Calculated properties

When Ti4N5 [Cmcm] is calculated with r2SCAN, the mass density is 4.94 g/cm^3, the energy above the lowest-energy combination of other phases is 25 meV atom⁻¹, the energy of cohesion is 6.45 eV/atom and the DOS at the Fermi level is 0.24 per eV per atom.
When K2VO(P2O7) [P4bm] is calculated with r²SCAN+U, the E_form is -2.57 eV/atom.
We ran PBE on MgCa [#221] (no spin) and found that its atomic volume is 31.2 Å³/atom.
When ZnMnF5 [C2/c] is calculated with r²SCAN+U, the E_form is -2.67 eV/atom.
When NiNbB [#62] is calculated with a learned potential, at 300 K with vibrations, on a structure that the potential relaxed and DFT didn't, the MLIP atomic volume at 300 K with phonon contributions is 11.00 Å³/atom. As measured, NiNbB (Cmcm) has a volume of 11.41 Å³/atom (diffraction).
We ran r2SCAN on Hg7MnO2 [#12] and found that its atomic volume is 20.5 Å³/atom.
We ran r²SCAN+U on VCrMnO6 [#2] and found that its energy above the lowest-energy combination of other phases is 40 meV atom⁻¹.
We ran PBEsol on Os2PaB2 [#70] and found that its net magnetization is 0.00 Bohr magnetons per atom.
When AuHgF4 [#2] is calculated with HSE06, the theoretical bandgap is 2.81 eV.
When ZrSe2S [#62] is calculated with r2SCAN, the net magnetization is 0.00 Bohr magnetons per atom.
When Mn3Re [#223] (no spin) is calculated with PBE, the E_form is 0.13 eV/atom.
We ran r²SCAN+rVV10 on TaCsO2F2 [#189] and found that its mass density is 6.06 g/cm^3 and its energy of cohesion is 6.07 eV/atom.